{"compound": "orthorhombic Mg2GeO4", "space_group": "Imma", "observed": "Mg2GeO4 (spinel, Fd-3m): refractive index 1.768 (at 589 nm)", "method": "HSE", "optical permittivity ε_opt": 3.09, "refractive index": 1.76, "refractive index anisotropy (Δn)": 0.085, "reflectance R (hν < E_g)": 0.075, "electronic dipole polarizability [Å³ per formula unit]": 7.07}
{"compound": "hexagonal Ga4Se3S", "space_group": "P63mc", "observed": "Ga4Se3S (alloy, P-6m2): refractive index 2.78 (in the basal plane, 300 K, near-normal reflectance)", "method": "HSE", "optical permittivity ε_opt": 6.38, "refractive index": 2.53, "refractive index anisotropy (Δn)": 0.338, "reflectance R (hν < E_g)": 0.187, "electronic dipole polarizability [Å³ per formula unit]": 29.2}
{"compound": "orthorhombic SrCl2O6", "space_group": "Fdd2", "method": "r²SCAN", "remark": "has imaginary modes", "optical permittivity ε_opt": 2.56, "refractive index": 1.60, "refractive index anisotropy (Δn)": 0.054, "reflectance R (hν < E_g)": 0.053, "electronic dipole polarizability [Å³ per formula unit]": 11.1, "frequency of the highest polar LO mode [cm^-1]": 1083}
{"compound": "CrWO3", "space_group": "P21/c", "method": "HSE", "optical permittivity ε_opt": 8.41, "refractive index": 2.90, "refractive index anisotropy (Δn)": 0.585, "reflectance R (hν < E_g)": 0.237, "electronic dipole polarizability [Å³ per formula unit]": 9.53}